First-principles data

CAM-B3LYP run on Mg2SnSiAs4 (I-4) (remark: without LO-TO splitting) finished: highest zone-center phonon = 393 cm⁻¹
r2SCAN+D3(BJ) run on MgZnPb2Br8 (C2/m) finished: volume = 31 Å³ per atom
TM run on D022 VAl3, ε_[100] = -1.6%, uniaxial finished: volume = 14 Å³ per atom
HSE03 run on tau-MnAl (#123), (110) in-plane biaxial strain of -0.8% (remark: doubtful) finished: energy relative to the unstrained cell = 1.274 meV/atom, mean in-plane stress, positive in tension = -1.612 GPa
r2SCAN run on K2PbSTe (P21/m), +1.2% shear strain between [100] and [010] finished: theoretical smallest direct gap = 1.646 eV
BLYP run on La2PtPdP2 (P-6m2), +2% biaxial strain in the (0001) plane finished: volume = 23 Å³ per atom
HSE06 run on monoclinic ordered In0.75Ga0.25P (#6) finished: theoretical band gap = 1.4 eV; vs measured: In0.75Ga0.25P (P63mc): band gap 1.6 eV (nanostructure, 10 K, photoluminescence assigned to band-to-band emission)
HSEsol run on A15 V3Pd finished: density of states within about 0.4 eV of the Fermi level = 0.839 states/eV per atom
r2SCAN+D3(BJ) run on trigonal Ti2Sn3S7Se3 (#156) (remark: without LO-TO splitting) finished: highest zone-center phonon = 372 cm⁻¹
PET-OMat-S+D3(BJ) (machine-learned potential) run on trigonal Zr3SSe5 (#156), (0001) in-plane biaxial strain of +1% (remark: without LO-TO splitting) finished: highest zone-center phonon = 306 cm⁻¹
evGW@r2SCAN run on trigonal CaGaPO (#156) finished: theoretical smallest direct gap = 3.892 eV
r2SCAN run on TiNiGe (P-62m) finished: volume = 14 Å³ per atom
LDA run on monoclinic Zr3Ti6C2N (#12) (remark: doubtful: it includes the strain energy of another functional's geometry) finished: formation energy = -0.7 eV per atom
SCAN run on rhombohedral BiAlO3 (#148) finished: theoretical band gap = 3.3 eV
r2SCAN+D4 run on beta-InSe, ε_[11-20] = +0.5%, uniaxial finished: energy relative to the unstrained cell = 0.136 meV/atom, uniaxial stress, positive in tension = 0.292 GPa
r2SCAN+D3(BJ) run on orthorhombic Rh2CdLi3 (#65) finished: theoretical band gap = 0.0 eV
AM05 run on Pd6CuAu2Zn3 (Cmmm) finished: theoretical band gap = 0.0 eV
r2SCAN run on triclinic Mg4SiGe3N8 (#1) finished: static dielectric constant = 9
MS2 run on tetragonal CuPt2Zn (#119) finished: formation energy = -0.2 eV per atom
r2SCAN+SOC run on KCuS (Pnma) finished: volume = 29 Å³ per atom
PBEsol run on rhombohedral GaAlB2N4 (#160), (0001) in-plane biaxial strain of +1% finished: lowest optical phonon at the zone centre (negative if imaginary) = 123.4 cm⁻¹, mean lattice thermal conductivity at 300 K = 17.60 W/(m K), lattice thermal conductivity across the c axis at 300 K = 19.80 W/(m K), mean lattice thermal conductivity at 300 K with a single isotope of each element = 17.99 W/(m K)
r2SCAN+D3(BJ) run on Y2AlN3 (Immm) finished: mean electronic relative permittivity = 7.717, long-wavelength refractive index (mean over directions) = 2.778
vdW-DF-cx run on monoclinic SrZn2F6 (#12), (001) in-plane biaxial strain of -1.2% finished: volume = 15 Å³ per atom
LDA run on tetragonal MgVGe (#129), under 4 GPa finished: density of states within about 0.2 eV of the Fermi level = 0.487 states/eV per atom